DFT results

Within PBE+D3(BJ), Hf2Br3Cl3 in Cm is found to have a formation energy from the elements of -1.6 eV/atom.

Within DFT-PBEsol, NbFeBa2O6 in P4/mmm, tetragonal (uniaxial strain ∥ [001]: +2.4%) (remark: not the ground state) is found to have a calculated E_g of 0.0 eV.

Within PBE+D3(BJ), TaWS2Se2 in P3m1, trigonal is found to have a cell volume per atom of 19 Å3/atom.

Within SCAN, Co in Fm-3m, cubic (ferromagnetic order) is found to have an electronic density of states near the Fermi level (within about 0.4 eV) of 0.630 states/eV per atom, a spin polarization P close to the Fermi level of -58.86 % and a highest spin moment of any atom of 1.917 μ_B. As measured, Co (cubic close-packed (fcc), nanocrystalline, Fm-3m) has an ordered moment of 1.8 μB (film, 21.6 nm, for Co, 300 K, SQUID magnetometry).

Within DFT-PBE, FeMnPdNi in Pmmm is found to have a cell volume per atom of 13 Å3/atom.

A two-dimensional crystal of PbO was studied in DFT-r2SCAN, where its electron affinity (EA) equals 1.8 eV.

Within DFT-r2SCAN, Cd3Au2Ni3 in Pmmm, orthorhombic (under biaxial strain of +1.6% in the (001) plane) is found to have a cell volume per atom of 16 Å3/atom.

Within PET-OMat-S (machine-learned potential), Ir2Co in P-3m1, trigonal (under biaxial strain of +3% in the (0001) plane) is found to have a cell volume per atom of 14 Å3/atom.

Within DFT-PBEsol, LaBiSc2O6 in P-3m1 (on the lattice of LaYSc2O6) is found to have a calculated E_g of 1.4 eV.

Within DFT-PBE, Sn5S2Se3 in R-3m is found to have a formation energy from the elements of -0.4 eV/atom.

Within DFT-PBE, awaruite (FeNi3) is found to have a cell volume per atom of 11 Å3/atom. Experimentally, it has a volume of 11.14 Å³/atom (diffraction).

MoTiCN in P3m1, trigonal (uniaxial strain ∥ [1-100]: -1%) was studied in DFT-r2SCAN, where its electronic density of states near the Fermi level (within about 0.2 eV) equals 0.343 states/eV per atom.